First-principles data

crystal & space group & case & method & remark & result & measured \\
\hline
delta-WC & - & +0.75% biaxial strain in the (11-20) plane & r2SCAN+SOC & - & density of states within about 0.2 eV of the Fermi energy 0.129 states/eV per atom; strain energy E$_s$ 3.363 meV per atom; mean in-plane stress σ$_∥$ (positive = tensile) 6.827 GPa & - \\
NiBiNO & P4/nmm & at 6 GPa & PBEsol & - & density of states within about 0.2 eV of the Fermi energy 0.253 states/eV per atom & - \\
SbP$_5$ & Cm & - & r2SCAN+rVV10 & - & density of states within about 0.2 eV of the Fermi energy 0.051 states/eV per atom & - \\
Mg4PtCu3 & P4/mmm & - & PBEsol & - & density of states within about 0.2 eV of the Fermi energy 0.304 states/eV per atom; arithmetic mean of the Voigt and Reuss shear moduli 41.11 GPa; Young's modulus E in the Hill approximation 106.8 GPa; single-crystal elastic constant C11 169.2 GPa; single-crystal elastic constant C12 18.64 GPa; single-crystal elastic constant C13 77.21 GPa & - \\
WV$_2$C & Cmcm & on the lattice of NbV2C & rev-vdW-DF2 & - & density of states within about 0.2 eV of the Fermi energy 0.517 states/eV per atom & - \\
CoPt$_2$Cu$_2$ & P-3m1 & +2.4% uniaxial strain along [0001], other dimensions held & PBEsol & - & density of states within about 0.2 eV of the Fermi energy 0.815 states/eV per atom; spin polarization near E$_F$ -54.81 %; maximum site-projected spin moment 1.867 μB; orbital moment m$_{orb}$ of the most strongly magnetic element 0.106 μB; strain energy E$_s$ 7.442 meV per atom; uniaxial stress (tension positive) 7.614 GPa & - \\
MnFe3Co2Ni4 & Pmm2 & - & r2SCAN & - & density of states within about 0.2 eV of the Fermi energy 0.688 states/eV per atom; spin polarization near E$_F$ -57.86 %; maximum site-projected spin moment 3.474 μB & - \\
Ir$_4$CuNi$_3$ & Fmm2 & - & r2SCAN & - & density of states within about 0.2 eV of the Fermi energy 1.206 states/eV per atom & - \\
Fe3Ga & Pm-3n & - & PBEsol+SOC & - & density of states within about 0.2 eV of the Fermi energy 0.591 states/eV per atom; maximum site-projected spin moment 2.289 μB; maximum on-site orbital magnetic moment (absolute value) 0.066 μB & Fe3Ga (Fm-3m): ordered moment 2.5 μB (for Fe) \\
MoAs$_2$ & Cmc2$_1$ & -2% biaxial strain in the (001) plane & r2SCAN & - & density of states within about 0.2 eV of the Fermi energy 0.162 states/eV per atom; strain energy E$_s$ 13.69 meV per atom; mean in-plane stress σ$_∥$ (positive = tensile) -6.451 GPa & - \\
PdCu$_2$Te$_6$ & P-31m & +0.5% biaxial strain in the (0001) plane & r2SCAN-L & - & density of states within about 0.2 eV of the Fermi energy 0.545 states/eV per atom & - \\
Mg$_3$PdGa$_2$Al$_3$ & P-62m & - & HSE06 & doubtful & density of states within about 0.2 eV of the Fermi energy 0.298 states/eV per atom & - \\
Ni$_3$Ag & Pm-3m & - & LDA & doubtful & density of states within about 0.2 eV of the Fermi energy 1.628 states/eV per atom; average Fermi velocity 2.133 10⁵ m/s & - \\
Ca$_2$Co$_3$Cd & R-3m & spins 120° order & r2SCAN & - & density of states within about 0.2 eV of the Fermi energy 0.773 states/eV per atom; maximum site-projected spin moment 1.590 μB & - \\
YGa$_4$ & P2$_1$/m & - & HSE06 & - & density of states within about 0.2 eV of the Fermi energy 0.220 states/eV per atom & - \\
MgZnLa$_2$Al$_2$ & Immm & - & PBEsol & - & density of states within about 0.2 eV of the Fermi energy 0.962 states/eV per atom & - \\
H2V2O5 & C2/m & -1.2% biaxial strain in the (001) plane & PBEsol & - & density of states within about 0.2 eV of the Fermi energy 0.299 states/eV per atom; spin polarization near E$_F$ 79.39 %; maximum site-projected spin moment 0.967 μB; strain energy E$_s$ 2.828 meV per atom; mean in-plane stress σ$_∥$ (positive = tensile) -3.558 GPa & - \\
Hf3Pd & Pm-3n & - & SCAN & - & density of states within about 0.2 eV of the Fermi energy 1.112 states/eV per atom & - \\
UCu$_2$P$_2$ & P-3m1 & +2.25% biaxial strain in the (10-10) plane, other dimensions held & TM & - & density of states within about 0.2 eV of the Fermi energy 0.502 states/eV per atom; spin polarization near E$_F$ 97.64 %; maximum site-projected spin moment 2.011 μB & unstrained UCu2P2 (P-3m1): ordered moment 2 μB (for U) \\
Mg$_3$TaAu$_4$ & P4/mmm & on the lattice of Mg3HfAu4 & SCAN & - & density of states within about 0.2 eV of the Fermi energy 0.413 states/eV per atom & - \\
PbSiGe2 & Amm2 & -0.8% uniaxial strain along [100] & WC & - & density of states within about 0.2 eV of the Fermi energy 0.089 states/eV per atom & - \\
Ca$_4$Mn$_3$Zn & Pmm2 & - & AM05 & - & density of states within about 0.2 eV of the Fermi energy 1.005 states/eV per atom; spin polarization near E$_F$ -47.04 %; maximum site-projected spin moment 3.730 μB & - \\
Ba$_2$PdNiSb$_2$ & P-6m2 & +1.2% biaxial strain in the (0001) plane & HSE06 & doubtful: the cells may be in different spin or electronic states, so their differences needn't come from the stated change & density of states within about 0.2 eV of the Fermi energy 0.563 states/eV per atom; spin polarization near E$_F$ -40.22 %; maximum site-projected spin moment 0.250 μB; strain energy E$_s$ 3.201 meV per atom; mean in-plane stress σ$_∥$ (positive = tensile) 1.582 GPa & - \\
TaPt$_2$ & Fd-3m & on the lattice of TaCo2 & PBEsol+SOC & - & density of states within about 0.2 eV of the Fermi energy 0.716 states/eV per atom & - \\